Simulation summary

We ran MACE-MPA-0 (machine-learned potential) on CaRuO4 (I4_1/a, tetragonal) (+1% biaxial strain in the (001) plane) (remark: without LO-TO splitting) and found that its top optical phonon is 760 cm-1.

When PdZn2 (P-3m1, trigonal) is calculated with r²SCAN (remark: without LO-TO splitting), the top optical phonon is 197 cm-1.

We ran PET-MAD-S 1.6 (machine-learned potential) on Zr3Rh2AuAl3 (P-62m, hexagonal) (remark: without LO-TO splitting) and found that its top optical phonon is 328 cm-1.

When Ba2ZnAl (R3m, rhombohedral) is calculated with HISS (remark: without LO-TO splitting), the top optical phonon is 191 cm-1.

We ran PET-MAD-S 1.6+D3(BJ) (machine-learned potential) on β-HgS (F-43m) (+1% uniaxial strain along [001], other dimensions held) (remark: without LO-TO splitting) and found that its top optical phonon is 156 cm-1. Experiment gives HgS (F-43m) a highest zone-centre phonon of 177 cm⁻¹ (film, optical spectra).

When SrCaPt2Ga (Imm2) is calculated with HSE06 (remark: without LO-TO splitting), the top optical phonon is 212 cm-1.

We ran PET-OMAD-S (machine-learned potential) on HfTa3P2 (I4mm) (remark: without LO-TO splitting) and found that its top optical phonon is 382 cm-1.

When Ni2STe (P-4m2, tetragonal) is calculated with PBEsol (remark: without LO-TO splitting), the top optical phonon is 434 cm-1.

When CsAuPbTe2 (Cmme, orthorhombic) is calculated with r²SCAN (remark: without LO-TO splitting), the top optical phonon is 189 cm-1.

We ran HSE06 on Sr3VPO8 (R3m, rhombohedral) (remark: without LO-TO splitting) and found that its top optical phonon is 1055 cm-1.

When Sc2AlN3 (I4/mmm) (at 4.5 GPa) is calculated with GAM (remark: without LO-TO splitting), the top optical phonon is 700 cm-1.

We ran PBEsol on Li5PS (P4/mmm, tetragonal) (remark: without LO-TO splitting) and found that its top optical phonon is 483 cm-1.

We ran WC on Cs2TaOBrF4 (I4mm) (remark: without LO-TO splitting) and found that its top optical phonon is 905 cm-1.

We ran HSE06 on L12 NbRu3 (-1% uniaxial strain along [001]) (remark: without LO-TO splitting) and found that its top optical phonon is 204 cm-1.

When Hf2TiCoV4Ge4 (Amm2, orthorhombic) is calculated with PBEsol (remark: without LO-TO splitting), the top optical phonon is 337 cm-1.

We ran r²SCAN on CaF2 (P-62m, hexagonal) (remark: without LO-TO splitting) and found that its top optical phonon is 434 cm-1. In experiments on CaF2 (fluorite, Fm-3m), the highest zone-centre phonon is 323 cm⁻¹ (single crystal, 300 K, Raman spectroscopy).

We ran HSE03 on Sc2Co3Ga (R-3m) (at 10 GPa) (remark: without LO-TO splitting) and found that its top optical phonon is 401 cm-1.

We ran r²SCAN on HfZr2SiC4 (P3m1, trigonal) (-0.75% biaxial strain in the (11-20) plane) (remark: without LO-TO splitting) and found that its top optical phonon is 777 cm-1.

We ran PBEsol on MgSnN2 (P3m1, trigonal) (remark: without LO-TO splitting) and found that its top optical phonon is 658 cm-1.

When Hg4ZnSSe4 (R3m) is calculated with Stillinger-Weber (force field) (remark: without LO-TO splitting), the top optical phonon is 340 cm-1.

We ran LDA on β-InSe (-0.5% uniaxial strain along [11-20]) (remark: without LO-TO splitting) and found that its top optical phonon is 232 cm-1. When unstrained InSe (P63/mmc) is measured, the highest zone-centre phonon is 227 cm⁻¹ (micro-Raman at room temperature).

We ran PBEsol on CdAs2 (I4_122, tetragonal) (remark: without LO-TO splitting) and found that its top optical phonon is 253 cm-1.

When CsRbTeF6 (P3, trigonal) is calculated with r²SCAN (remark: without LO-TO splitting), the top optical phonon is 523 cm-1.

When CoNi8 (I4/mmm) is calculated with PET-OMat-S (machine-learned potential) (remark: without LO-TO splitting), the top optical phonon is 269 cm-1.

We ran PBEsol on Y2Sc6C (Fm-3m) (remark: without LO-TO splitting) and found that its top optical phonon is 399 cm-1.

We ran PBEsol on KScTe2 (P6_3/mmc, hexagonal) (remark: without LO-TO splitting) and found that its top optical phonon is 247 cm-1.

We ran PET-OMat-S (machine-learned potential) on MoCoAl5 (P4/mmm, tetragonal) (remark: without LO-TO splitting) and found that its top optical phonon is 376 cm-1.

We ran PBEsol on Ta3Nb3As3Sb2P (C2, monoclinic) (at 2 GPa) (remark: without LO-TO splitting) and found that its top optical phonon is 368 cm-1.

When Ba4AgZn (P4/mmm, tetragonal) is calculated with PBEsol (remark: without LO-TO splitting), the top optical phonon is 108 cm-1.

When Sr2ScBiO6 (I4/m, tetragonal) is calculated with PBEsol (remark: without LO-TO splitting), the top optical phonon is 706 cm-1.

When B3P2Sb (P3m1, trigonal) (-0.5% biaxial strain in the (0001) plane) is calculated with r²SCAN (remark: without LO-TO splitting), the top optical phonon is 805 cm-1.

When Ir2CdAl (P4/mmm) (on the lattice of Ir2ZnAl) is calculated with HSE06 (remark: without LO-TO splitting), the top optical phonon is 414 cm-1.